DFT results

When MgCo2B2 (#139) is calculated with HSE12s, the elastic constant C33 is 227.4 GPa, the elastic constant C44 is 101.7 GPa, the polycrystalline Poisson's ratio ν (Hill average) is 0.212, the polycrystalline longitudinal sound velocity is 7.403 km/s, the transverse acoustic velocity vT in polycrystalline form is 4.477 km/s and the Debye temperature from elastic wave velocities is 696.3 K.
We ran DFT-PBEsol on Hf5C4O (#71) and found that its lowest optical-branch frequency at the BZ center (negative for an imaginary mode) is 104.3 cm⁻¹.
When bismuth dioxide (#136) (TiO2 (rutile) type input geometry) is calculated with DFT-r2SCAN, the volume is 15.4 A^3/atom. In the lab, BiO2 (P21/m) shows a volume of 23.80 Å³/atom (298 K, diffraction).
We ran DFT-PBEsol on Ag3BiSe4 (#121) (-1.2% isotropic strain within the (001) plane) and found that its volume is 27.2 A^3/atom.
When AuNiO2 (#15) is calculated with DFT-r2SCAN, the ρ is 10.30 g/cm³, the mean nearest-neighbour distance is 1.944 Å, the length of lattice vector a is 12.35 Å, the lattice parameter b is 3.007 Å, the lattice constant c is 5.273 Å and the conventional unit-cell parameter β is 108.7 degrees.
When Sc3SnC2 (#194) is calculated with DFT-r2SCAN, the bulk elastic modulus is 100 GPa.
We ran PET-OMat-S (machine-learned potential) on VAu2 (Immm) (remark: not the ground state; doubtful: it relaxed to a cell whose proportions differ from the given one's by over 8%) and found that its bulk elastic modulus is 127 GPa.
When FeIr3 (#194) is calculated with DFT-HSE06 (remark: not the ground state), the DOS within ~0.2 eV of EF is 0.589 states/eV per atom, the spin polarization ratio near the Fermi energy is 18.02 % and the maximum atom-resolved spin moment is 3.570 μ_B.
When Sr2Cu2CoO2S2 (#139) is calculated with DFT-PBEsol, the DOS within ~0.2 eV of EF is 0.392 states/eV per atom, the spin polarization ratio near the Fermi energy is -68.85 % and the maximum atom-resolved spin moment is 1.619 μ_B. In experiments on Sr2Cu2CoO2S2 (I4/mmm), the ordered moment is 3.81 μB (for Co, powder neutron diffraction).
When KLi2InF6 (#148) is calculated with SevenNet-0 (machine-learned potential), the Voigt–Reuss–Hill shear modulus is 14.30 GPa, the Hill-averaged Young's modulus is 37.49 GPa, the polycrystalline Poisson's ratio ν (Hill average) is 0.311, the polycrystalline longitudinal sound velocity is 4.169 km/s, the transverse acoustic velocity vT in polycrystalline form is 2.184 km/s and the Debye temperature from elastic wave velocities is 291.1 K.
When Mo5Re (#12) is calculated with DFT-r2SCAN, the volume is 15.5 A^3/atom.
When Co4NiCu5 (#8) (+2.4% isotropic strain within the (100) plane) is calculated with PET-OMat-S (machine-learned potential), the volume is 11.7 A^3/atom.
We ran DFT-r2SCAN on Ca3Mg (#63) (uniaxial [001] strain of +1.5%, laterally clamped) (remark: doubtful) and found that its energy relative to the unstrained structure is 0.873 meV/atom.
When GeSnC2 (P3m1) is calculated with DFT-PBEsol, the DOS within ~0.4 eV of EF is 0.104 states/eV per atom.
When Ca2Cu5Al2 (P4/mmm) is calculated with DFT (LDA) (remark: without LO-TO splitting), the ω_max(Γ) is 355 cm⁻¹.
We ran DFT-r2SCAN on Be2CuAlTe4 (I-42m) and found that its formation enthalpy is -0.43 eV atom⁻¹.
We ran DFT-r2SCAN on palladium trifluoride (#167) (+3.6% isotropic strain within the (10-10) plane) (remark: doubtful) and found that its lattice constant c is 14.74 Å. Experimentally, unstrained PdF3 (D0_12, R-3c) has c = 14.24 Å.
When NaCaLuH6 (P-6) is calculated with DFT-PBEsol, the Debye temperature from elastic wave velocities is 455.9 K.
We ran DFT-PBEsol on Ti4GaS8 (F-43m) and found that its volume is 18.3 A^3/atom.
When CuAlSTe (#24) is calculated with DFT (LDA) (remark: doubtful: it includes the strain energy of another functional's geometry), the formation enthalpy is -0.56 eV atom⁻¹.
When ordered Hf0.5Zr0.5IrCoCd (#115) is calculated with DFT-r2SCAN, the DOS within ~0.2 eV of EF is 0.319 states/eV per atom, the Voigt–Reuss–Hill shear modulus is 70.32 GPa, the Hill-averaged Young's modulus is 187.4 GPa, the elastic constant C11 is 298.6 GPa, the elastic constant C12 is 100.5 GPa and the elastic constant C13 is 158.2 GPa.
We ran DFT-r2SCAN on Sc2FeAlC (P4/mmm) (at 9 GPa) and found that its length of lattice vector a is 4.438 Å, its lattice constant c is 3.592 Å, its ρ is 4.337 g/cm³, its mean nearest-neighbour distance is 2.177 Å, its smallest first-neighbour distance of iron is 1.796 Å and its maximum first-shell bond length around iron is 1.796 Å.
We ran PET-OMat-S (machine-learned potential) on ZrV2Te4 (#12) and found that its volume is 26.3 A^3/atom.
We ran DFT-PBEsol on TiCo4Ge3 (#139) and found that its bulk elastic modulus is 182 GPa.
When ordered PbI1.5Br0.5 (#164) (in the Ba2I3Br lattice) is calculated with DFT-PBEsol, the theoretical smallest direct gap is 1.206 eV.
We ran DFT-r2SCAN on Ce2FeGe4 (#38) and found that its theoretical VBM–CBM gap is 0.00 eV.
When W2Ge (P-31m) is calculated with LAK, the theoretical VBM–CBM gap is 0.00 eV.
When Ba2MgSeO6 (#225) (-1.2% isotropic strain within the (001) plane) is calculated with DFT-HSE06, the theoretical smallest direct gap is 2.625 eV and the median energy of optical transitions is 11.44 eV.
We ran DFT-HSE06 on Cs2RuCl5Br (#107) (uniaxial strain ε = -1.5% along [100]) and found that its net spin moment is 0.22 μB/atom.
When spinel MgTi2O4 (uniaxial strain ε = +2.4% along [111]) is calculated with PET-OMAD-S (machine-learned potential), the energy relative to the unstrained structure is 2.316 meV/atom and the stress along the uniaxial loading direction (positive for tension) is 3.774 GPa.
When Mn7Ga (#139) is calculated with DFT-PBEsol, the formation enthalpy is 0.00 eV atom⁻¹.
We ran DFT-r2SCAN on anti-ReO3 copper nitride (-1.6% isotropic strain within the (110) plane) and found that its energy relative to the unstrained structure is 3.886 meV/atom and its average in-plane stress (tensile positive) is -2.915 GPa.